DFT results

* In2Ga5P7 (Cm), Cd substituting for In (site 2 of 2), 1 in 4: DFT-HSE06 calculated largest energy gap near the Fermi level 1.947 eV, calculated E$_{LUMO}$ − E$_{HOMO}$ 0.000 eV
* zinc-blende AsGa, Ga-site Sb, 1-in-16 replacement: DSH calculated largest energy gap near the Fermi level 0.549 eV, calculated E$_{LUMO}$ − E$_{HOMO}$ 0.265 eV; vs experiment: undoped AsGa (sphalerite, F-43m): band gap 1.42 eV (298 K)
* CClO$_2$Pb (C2/m), C-site P, 1-in-8 replacement: DFT (LDA) (remark: doubtful: the cell's symmetry or starting geometry may have kept it from a lower structure) calculated largest energy gap near the Fermi level 2.081 eV, calculated E$_{LUMO}$ − E$_{HOMO}$ 0.329 eV
* GaS (R$\bar{3}$m), S-site Mo, 1-in-14 replacement: PBE0 (remark: doubtful: the run may have ended in a false, metastable or unconverged electronic or spin state) calculated largest energy gap near the Fermi level 1.469 eV, calculated E$_{LUMO}$ − E$_{HOMO}$ 0.000 eV; vs experiment: GaS (3-layer polytype, R-3m): band gap 2.55 eV (film, room-temperature photoluminescence)
* MgTe$_3$Zn$_2$ (Cmc2$_1$): DFT-HSE06 calculated largest energy gap near the Fermi level 2.396 eV, calculated E$_{LUMO}$ − E$_{HOMO}$ 2.396 eV
* GeO$_3$Sn (P2$_1$/c), Ge-site Si, 1-in-8 replacement: B3LYP calculated largest energy gap near the Fermi level 3.344 eV, calculated E$_{LUMO}$ − E$_{HOMO}$ 3.344 eV
* Al$_5$GaIn$_2$N$_8$ (Cm), In-site Sc (site 1 of 2), 1-in-4 replacement: DFT-HSE06 calculated largest energy gap near the Fermi level 3.605 eV, calculated E$_{LUMO}$ − E$_{HOMO}$ 3.605 eV
* BaP$_{10}$Si$_7$ (P1), P-site Te (site 3 of 10), 1-in-20 replacement: revTPSS calculated largest energy gap near the Fermi level 0.697 eV, calculated E$_{LUMO}$ − E$_{HOMO}$ 0.000 eV
* ordered In$_{0.5}$Ga$_{0.5}$N (Pc), N-site C (site 3 of 4), 1-in-16 replacement: DFT-HSE06 calculated largest energy gap near the Fermi level 1.272 eV, calculated E$_{LUMO}$ − E$_{HOMO}$ 0.000 eV; vs experiment: In0.5Ga0.5N (alloy, wurtzite, P63mc): band gap 1.75 eV (film, 295 K, optical absorption)
* Cs2IrOCl5 (Cmcm), N substituting for O, 1 in 4: DFT-HSE06 (remark: doubtful) calculated largest energy gap near the Fermi level 1.981 eV
* Al$_3$In$_3$P$_5$Sb (Pm): PBEsol+SOC calculated largest energy gap near the Fermi level 0.226 eV, calculated E$_{LUMO}$ − E$_{HOMO}$ 0.226 eV
* Ag$_4$O$_4$STe (P2$_1$3), Ag-site Fe (6-fold site), 1-in-16 replacement: DFT-PBEsol (remark: doubtful: the moment doesn't fit the electron count, so bands are partly filled on this k-mesh) calculated largest energy gap near the Fermi level 0.509 eV, calculated E$_{LUMO}$ − E$_{HOMO}$ 0.000 eV
* AlAsGa$_2$P$_2$ (P1), neutral Ga vacancy (site 3 of 4), periodic cell with 24 atoms: DFT-HSE06 calculated largest energy gap near the Fermi level 1.548 eV, calculated E$_{LUMO}$ − E$_{HOMO}$ 0.000 eV
* AlBa$_2$LiS$_4$ (P2$_1$/m), S-site Br (site 1 of 3), 1-in-16 replacement: DFT-HSE06 calculated largest energy gap near the Fermi level 3.199 eV, calculated E$_{LUMO}$ − E$_{HOMO}$ 0.000 eV
* BaIrO$_6$Pt (P312), neutral native Ba interstitial, periodic cell with 27 atoms: OFR2 (remark: doubtful: the moment doesn't fit the electron count, so bands are partly filled on this k-mesh) calculated largest energy gap near the Fermi level 0.962 eV, calculated E$_{LUMO}$ − E$_{HOMO}$ 0.000 eV
* I$_2$S$_2$Ti, Ti-site Hf in a sheet, 1-in-8 replacement: DFT (LDA) calculated largest energy gap near the Fermi level 0.803 eV, calculated E$_{LUMO}$ − E$_{HOMO}$ 0.803 eV